r2SCAN run on CoNi intermetallic (R-3m) finished: net moment = 1.27 μB per atom [experiment: CoNi (alloy, Fm-3m): saturation moment per atom = 1.235 μB (magnetic induction)]
r²SCAN+U run on Zn3Mn9O16 (P-4m2) (remark: the magnetic order is undecided) finished: net moment = 0.18 μB per atom
r²SCAN+rVV10 run on Fe5Ni7 intermetallic (P4/mmm) finished: net moment = 1.61 μB per atom
r2SCAN run on ytterbium aluminum oxide Yb3AlO (Pm-3m) finished: net moment = 0.18 μB per atom
r2SCAN run on La2Au12Ga7 intermetallic (P-3) finished: net moment = 0.00 μB per atom
r²SCAN+rVV10 run on CaTl2 intermetallic (P63/mmc) finished: net moment = 0.00 μB per atom
PBEsol run on hafnium zirconium carbide Hf4ZrC5 (I4/m) finished: net moment = 0.00 μB per atom
r2SCAN run on Sr2Rh3Cu intermetallic (R-3m) (remark: the magnetic order is undecided) finished: net moment = 0.00 μB per atom
r2SCAN run on zirconium gallium carbide Zr3GaC (Pm-3m) finished: net moment = 0.00 μB per atom
r2SCAN run on Cr3MnGa2 (P4mm) finished: net moment = 0.09 μB per atom
r2SCAN run on ErLu2Fe9 intermetallic (R-3m) (remark: 4f moments left out) finished: net moment = 1.62 μB per atom
r2SCAN run on Mg4Zr intermetallic (C2/m) finished: net moment = 0.00 μB per atom
r2SCAN run on MgZn11Ti24O60 (Imm2) finished: net moment = 0.00 μB per atom
r2SCAN run on TaVCo intermetallic (Amm2) finished: net moment = 0.00 μB per atom
HSE06 run on Ca2Sb2O5 (P21/m) finished: net moment = 0.00 μB per atom
PBEsol run on rocksalt UN finished: net moment = 0.55 μB per atom